First-principles data

LaCo4Ga (Cmmm); PBEsol; density of states within about 0.4 eV of the Fermi level 1.294 states/eV per atom; spin polarisation near the Fermi level -57.82 %; highest zone-centre vibration of the computed cell 273.7 cm⁻¹; largest spin moment on one atom 1.137 μB [measured: LaCo4Ga (alloy, P6/mmm): ordered moment 1.2 μB (for Co, 293 K, neutron powder diffraction)]
Zr2FeHg (P4/mmm); PBEsol (remark: without LO-TO splitting); top optical phonon 213 cm⁻¹